First-principles data

When orthorhombic SrCoIn intermetallic (space group Pnma, no. 62) is calculated with GGA-PBEsol, the mean atomic volume is 22 A^3/atom.
We ran r²SCAN on orthorhombic Sc₂LiAgTe₄ (scandium lithium silver telluride) (space group Ima2, no. 46) and found that its mean atomic volume is 27 A^3/atom.
When Cu2In2Te3S (space group C2) is calculated with GGA-PBEsol, the mean atomic volume is 27 A^3/atom.
We ran r²SCAN on tetragonal Y₃CoZn₂ intermetallic (space group P4/mmm, no. 123) and found that its mean atomic volume is 22 A^3/atom.
We ran PET-MAD-S 1.6+D3(BJ) (machine-learned potential) on stannite Cu₂HgSnTe₄ (+1.5% (100) biaxial strain) and found that its mean atomic volume is 30 A^3/atom.
When cubic LaPo (lanthanum polonide) (space group Fm-3m, no. 225) is calculated with TM, the mean atomic volume is 36 A^3/atom.
When tetragonal YGe₂TaO₈ (space group I-4m2, no. 119) (+4.5% strain applied along the [001] axis) is calculated with CHGNet 0.3.0 (machine-learned potential), the mean atomic volume is 12 A^3/atom.
We ran EAM (force field) on monoclinic CoPt₃Ni₄ intermetallic (space group C2/m, no. 12) and found that its mean atomic volume is 12 A^3/atom.
When D03 trimanganese silicide (+1% (001) biaxial strain) is calculated with GGA-PBEsol (remark: doubtful), the mean atomic volume is 11 A^3/atom. Experimentally, unstrained Mn3Si (Fm-3m) has a volume of 11.71 Å³/atom (diffraction).
We ran PET-MAD-S 1.6 (machine-learned potential) on tetragonal TaSiC₂ (space group P-4m2, no. 115) and found that its mean atomic volume is 12 A^3/atom.
We ran vdW-DF3-opt2 on Ti5Ru6Al (space group Immm) and found that its mean atomic volume is 14 A^3/atom.
We ran r2SCAN+SOC on Au4Ge (space group P4/nbm) and found that its mean atomic volume is 18 A^3/atom.
When cubic TaIrCoCu intermetallic (space group F-43m, no. 216) is calculated with MS-PBEl, the mean atomic volume is 13 A^3/atom.
When trigonal ZnHg₅S₂Te₄ (space group P3m1, no. 156) is calculated with PET-OMat-S (machine-learned potential), the mean atomic volume is 32 A^3/atom.
When B1 indium phosphide is calculated with sX-LDA, the mean atomic volume is 20 A^3/atom. When InP (F-43m) is measured, the volume is 25.41 Å³/atom (diffraction).
When rutile tin dioxide (space group P4₂/mnm, no. 136) is calculated with WC, the mean atomic volume is 13 A^3/atom. Measurements on it find a volume of 11.91 Å³/atom (diffraction).
We ran vdW-DF2 on rhombohedral Al₆N₅Sb (space group R3, no. 146) and found that its mean atomic volume is 13 A^3/atom.
We ran GGA-PBEsol on tetragonal ZrTi₂Pd₅ intermetallic (space group P4/mmm, no. 123) and found that its mean atomic volume is 16 A^3/atom.
We ran optPBE-vdW on tetragonal Zr₄CrS₄ (zirconium chromium sulfide) (space group I4/m, no. 87) and found that its mean atomic volume is 19 A^3/atom.
When WAlO4 (space group C2/m) is calculated with r²SCAN, the mean atomic volume is 10 A^3/atom.
We ran r²SCAN on monoclinic ZnRh₂Se₄ (zinc rhodium selenide) (space group C2/m, no. 12) and found that its mean atomic volume is 20 A^3/atom.
We ran GGA-PBEsol on rhombohedral K₂ScTlBr₆ (potassium scandium thallium bromide) (space group R3, no. 146) and found that its mean atomic volume is 35 A^3/atom.
We ran rVV10 on Cu3Au-type PtCu₃ and found that its mean atomic volume is 13 A^3/atom.
We ran GGA-PBEsol on L12 Cu3Al (space group Pm-3m) and found that its mean atomic volume is 12 A^3/atom.
We ran PET-OMat-S (machine-learned potential) on MoRuCo (space group P63/mmc) and found that its mean atomic volume is 13 A^3/atom.
We ran rev-vdW-DF2 on rhombohedral ScSiSe₃ (space group R-3, no. 148) (+1.5% (0001) biaxial strain) and found that its mean atomic volume is 25 A^3/atom.
We ran r2SCAN+rVV10 on cubic V₂WFe intermetallic (space group Fm-3m, no. 225) and found that its mean atomic volume is 13 A^3/atom.
We ran r²SCAN on triclinic CuInS₂ (copper indium sulfide) (space group P1, no. 1) and found that its mean atomic volume is 21 A^3/atom. Experimentally, CuInS2 (I-42d) has a volume of 21.20 Å³/atom (diffraction).
We ran r²SCAN on orthorhombic Zr₃GaN (zirconium gallium nitride) (space group Cmcm, no. 63) (-1% strain applied along the [001] axis) and found that its mean atomic volume is 17 A^3/atom.
When ZrBi2Sb (space group Cmc21) is calculated with HSE06, the mean atomic volume is 27 A^3/atom.
We ran PET-OMat-S (machine-learned potential) on cubic Ba₂CrNbO₆ (barium chromium niobium oxide) (space group Fm-3m, no. 225) (-1.6% strain applied along the [111] axis) (remark: not the ground state) and found that its mean atomic volume is 14 A^3/atom.
We ran r²SCAN on orthorhombic Mg₂Au₂Ga intermetallic (space group Immm, no. 71) and found that its mean atomic volume is 19 A^3/atom.